First-principles data

rhombohedral Sc$_2$In$_2$AlN$_5$ (No. 160), in the unit cell of Sc$_2$Ga$_2$AlN$_5$
functional: r2SCAN
average distance from each atom to its closest neighbor: 2.126 Å
mean distance between the indium site and the 6 closest atoms: 2.212 Å

cubic TiIr$_7$ (No. 225), +2% isotropic strain within the (001) plane
functional: HISS+SOC
theoretical electronic band gap: 0.00 eV

hexagonal BeZn$_2$STe$_2$ (No. 186)
functional: r2SCAN
lowest q = 0 optical phonon frequency ν$_{opt}$ (minus sign if imaginary): 30.77 1/cm

CdCN2 (I-42d), +1.5% biaxial strain in the (100) plane, other dimensions held
functional: HSE06
theoretical electronic band gap: 3.71 eV

zinc-blende AlN, +1.5% [001] uniaxial strain
functional: GW (G0W0@HSE06)
theoretical minimum direct energy gap: 6.407 eV
experimental value: AlN (F-43m): smallest direct gap = 5.93 eV (film, spectroscopic ellipsometry)

rhombohedral MgAgBr$_3$ (No. 148)
functional: PBEsol
remark: without LO-TO splitting
maximum zone-center phonon frequency (no LO-TO splitting): 267 1/cm

CdZnAlIn3O8 (R3m)
functional: PBEsol
volume: 12.4 Å3/atom

YZrInGa (P4mm)
functional: HISS
theoretical electronic band gap: 0.00 eV

rhombohedral HfSn$_2$S$_6$ (No. 148), under 1 GPa pressure
functional: PET-OMAD-S+D3(BJ) (machine-learned potential)
volume: 20.5 Å3/atom

Ge2Y2S5 (P-3m1), on the lattice of Ge2Bi2S5
functional: HSE06
theoretical electronic band gap: 1.47 eV

CsPd2H (Fd-3m)
functional: r2SCAN
electron band mass: 0.50 m_0

trigonal VWCN (No. 156), -0.8% [11$\bar{2}$0] uniaxial strain
functional: PBEsol
mean density of states in a window of roughly ±0.2 eV centred on E$_F$: 0.217 states/eV per atom
average band velocity magnitude at E$_F$: 2.768 10⁵ m/s
E(ε) − E(0): 1.125 meV/atom
uniaxial tensile stress (negative in compression): -4.948 GPa

trigonal Ca$_2$MgS$_3$ (No. 164)
functional: r2SCAN
elastic modulus C$_{13}$: 39.47 GPa
elastic modulus C$_{33}$: 124.2 GPa
elastic modulus C$_{44}$: 47.94 GPa
ν (Hill average): 0.233
polycrystalline longitudinal sound velocity: 6.908 km/s
transverse sound velocity v$_t$ of the polycrystalline aggregate: 4.076 km/s

tetragonal MoNbO$_4$ (No. 113)
functional: CHGNet 0.3.0 (machine-learned potential)
remark: doubtful: it relaxed to a cell whose proportions differ from the given one's by over 8%
Hill shear modulus: 43.89 GPa
Young's modulus E in the Hill approximation: 121.9 GPa
elastic modulus C$_{11}$: 205.1 GPa
elastic modulus C$_{12}$: 174.5 GPa
elastic modulus C$_{13}$: 155.6 GPa
elastic modulus C$_{33}$: 264.1 GPa

tetragonal MgS (No. 136), -2% isotropic strain within the (110) plane
functional: mBJ
theoretical minimum direct energy gap: 5.176 eV

hexagonal Ag$_3$Au (No. 194)
functional: PBEsol
enthalpy of formation: -0.03 eV/atom

rhombohedral Pb$_3$ZnSTe$_3$ (No. 160)
functional: HSE06
remark: doubtful: this method may have relaxed the cell to another structure than the given one
theoretical minimum direct energy gap: 1.142 eV

monoclinic YWN$_3$ (No. 11)
functional: PBEsol
remark: without LO-TO splitting
maximum zone-center phonon frequency (no LO-TO splitting): 944 1/cm

monoclinic Ba$_2$Ca$_2$SiGeTe$_8$ (No. 6)
functional: HSE06
theoretical minimum direct energy gap: 1.401 eV

rhombohedral SrHfF$_6$ (No. 166)
functional: rev-vdW-DF2
enthalpy of formation: -3.96 eV/atom

CdAl2Se4 (Cccm)
functional: MACE-MPA-0 (machine-learned potential)
remark: without LO-TO splitting
maximum zone-center phonon frequency (no LO-TO splitting): 386 1/cm

trigonal Nb$_2$Ru (No. 164)
functional: MACE-MPA-0 (machine-learned potential)
remark: without LO-TO splitting
maximum zone-center phonon frequency (no LO-TO splitting): 236 1/cm

rhombohedral CdBi$_2$HfO$_6$ (No. 146)
functional: r2SCAN
calculated density: 9.078 g/cm^3
average distance from each atom to its closest neighbor: 2.141 Å
a-axis lattice constant: 5.886 Å
unit-cell edge length c: 14.72 Å
mean distance between the cadmium site and the 6 closest atoms: 2.329 Å

NaNbS2 (P-6m2)
functional: WC
theoretical electronic band gap: 0.49 eV

monoclinic Ba$_2$CdB$_2$O$_6$ (No. 12)
functional: HISS
volume: 13.5 Å3/atom

rhombohedral Mo$_2$Ru$_4$AgAl (No. 166)
functional: HSE06
volume: 14.2 Å3/atom

tetragonal RuNi$_2$Ga$_3$ (No. 123)
functional: PBEsol
remark: without LO-TO splitting
maximum zone-center phonon frequency (no LO-TO splitting): 244 1/cm

alpha-Ge$_3$N$_4$, biaxially strained by +3.6% in the (11$\bar{2}$0) plane, cell otherwise fixed
functional: r2SCAN
ε$_s$: 9.7
experimental value: Ge3N4 (phase not stated): static permittivity = 6.5 (film)

Ba3ZnO4 (R-3c)
functional: r2SCAN
theoretical electronic band gap: 2.52 eV

ScInO3 (R-3)
functional: r2SCAN
hole eff. mass (directional harmonic avg.): 1.813 m_0

rhombohedral Ga$_3$Al$_2$P$_2$Sb$_3$ (No. 160), +0.5% isotropic strain within the (0001) plane
functional: PET-OMAD-S (machine-learned potential)
lowest q = 0 optical phonon frequency ν$_{opt}$ (minus sign if imaginary): 34.02 1/cm

rhombohedral Y$_2$NO (No. 166)
functional: HSE06
lowest q = 0 optical phonon frequency ν$_{opt}$ (minus sign if imaginary): 159.8 1/cm